Formula & Space group & Case & lab value & Method & Remark & Result \\
\hline
MgAg2GeSe4 & I-4 & Na substituting for Ag (site 2 of 2), 1 in 8 & - & HSE12 & - & calculated widest band gap in the vicinity of the Fermi level 2.088 eV; calculated occupied-unoccupied gap 2.088 eV \\
BaPd$_6$Ge$_4$ & P$\bar{6}$m2, hexagonal & neutral interstitial germanium, supercell size: 33 atoms, reference: pure elements & - & optB88-vdW & doubtful: it includes the strain energy of another functional's geometry & formation energy 3.42 eV \\
Mo2Ir5Pt & Amm2 & - & - & r2SCAN meta-GGA & - & mean bond length at the Pt site for 12-fold coordination 2.747 Å \\
La$_2$Zn$_4$Ga$_3$Sn & C222, orthorhombic & - & - & r²SCAN+SOC & - & D(E) averaged from about 0.4 eV below to about 0.4 eV above E$_F$ 0.261 states/eV per atom \\
Ca$_3$IrAl$_3$Si$_2$ & - & (10$\bar{1}$0) thin film, around 12 Å in thickness, indices relative to the ordered structure's axes, outermost Ca exchanged for Sr & - & v2-sregTM & - & D(E) averaged from about 0.2 eV below to about 0.2 eV above E$_F$ 0.597 states/eV per atom \\
Hg$_7$Se$_2$Te$_5$ & Cm, monoclinic & - & - & r²SCAN+rVV10 & - & heat of formation -0.17 eV per atom \\
AgCu2BiSe4 & Fmm2 & - & - & DFT (PBEsol) & - & mean atomic volume 24.3 Å³ per atom \\
NiCu$_4$Al$_2$ & R3m, rhombohedral & - & - & r2SCAN meta-GGA & - & mean atomic volume 12.2 Å³ per atom \\
GeSi2 & Pm & neutral Si vacancy (site 1 of 8), 24-atom cell & - & r2SCAN meta-GGA & - & average outward breathing displacement of the defect's nearest neighbours -0.038 Å; largest atomic shift in the host crystal 0.338 Å \\
NiTeS & P3m1 & - & - & rVV10 & - & mean atomic volume 19.6 Å³ per atom \\
HfTiSnS6 & - & neutral S vacancy (site 1 of 2) in a sheet, 36-atom cell & - & HISS+SOC & - & ionization energy 6.71 eV \\
CrCoPt2 & P4/mmm & - & a = 3.819, c = 3.746 Å (diffraction) & DFT (PBEsol) & doubtful & lattice parameter a 3.788 Å; c-axis lattice parameter 3.684 Å; ρ 15.74 g cm⁻³; mean nearest-neighbor separation 2.642 Å; mean bond length at the Pt site for 12-fold coordination 2.654 Å \\
ZnCd2Hg4STe6 & Cm & - & - & PET-MAD-S 1.6 (machine-learned potential) & - & bulk modulus 42 GPa \\
(11$\bar{2}$0)-oriented LaCoPoO$_6$ surface & P312, trigonal & 5.2 Å slab & - & vdW-DF2 & - & ionization energy 6.08 eV \\
(001)-oriented K$_2$TlBr$_3$ surface & Immm, orthorhombic & 13.9 Å slab & - & MACE-MPA-0 (machine-learned potential) & - & γ$_{surf}$ 0.23 J m⁻² \\
V3Zn3Al & P63/m & (0001) surface, 10.9 Å film & - & r2SCAN meta-GGA & - & mean nearest-neighbor separation 2.609 Å; film thickness measured between the outermost atomic centers 9.105 Å; minimum interatomic distance 2.459 Å \\